First-principles data

Sn₂PtS₃Se₃ (Cm), at 2 GPa / HSE06 / calculated smallest direct gap: 1.807 eV
SrMgTi₂N₄ (P4mm) / DSH / calculated smallest direct gap: 2.235 eV
indium sesquioxide (In₂O₃) (R3m) / r2SCAN / calculated smallest direct gap: 1.485 eV [measured: In2O3 (cubic, Ia-3): band gap 2.8 eV (direct)]
Ge3N4 (P31c), +2.4% uniaxial strain along [11-20], other dimensions held / PBEsol0 / calculated smallest direct gap: 4.221 eV
15R-zinc(II) sulfide / PBEsol+U / calculated smallest direct gap: 2.537 eV [measured: ZnS (sphalerite, F-43m): band gap 3.8 eV (p-type)]
ScAgSeTe (R-3m), at 1.5 GPa / r2SCAN+SOC / calculated smallest direct gap: 1.312 eV
SnSe2 (P21) / r2SCAN+SOC / calculated smallest direct gap: 1.317 eV [measured: SnSe2 (CdI2 type, P-3m1): smallest direct gap 1.62 eV (single crystal, 300 K, forbidden direct transitions, optical absorption edge)]
orthorhombic barium silicide, uniaxial strain ∥ [010]: -2% / HSE06 / calculated smallest direct gap: 1.503 eV [measured: BaSi2 (Pnma): smallest direct gap 1.39 eV (film, 500 nm, 295 K, direct absorption edge from photocurrent spectrum)]
SrMgO4 (C2) / HSE06 / calculated smallest direct gap: 5.468 eV
In₂TeSSe (Cc) / SCAN0 / calculated smallest direct gap: 3.108 eV
BeZnTe2 (P3m1), -0.75% biaxial strain in the (0001) plane / vdW-DF3-opt1 / calculated smallest direct gap: 1.781 eV
Sr₃VPO₈ (R3m), at 2.5 GPa / PBE0 / calculated smallest direct gap: 6.540 eV
ordered In₀.₂Ga₀.₄Al₀.₄As (I4̄m2) / HSE06 / calculated smallest direct gap: 1.473 eV
pyrite-type SiN₂, under uniaxial strain of +1.5% in the [110] direction, other dimensions fixed / GFN1-xTB (tight binding) / calculated smallest direct gap: 6.890 eV
ordered Zn₂BiI₀.₅Br₀.₅ (I4̄) / M06-SX / calculated smallest direct gap: 0.872 eV
NaCuSe (P6₃/mmc) / HSE06 / calculated smallest direct gap: 1.138 eV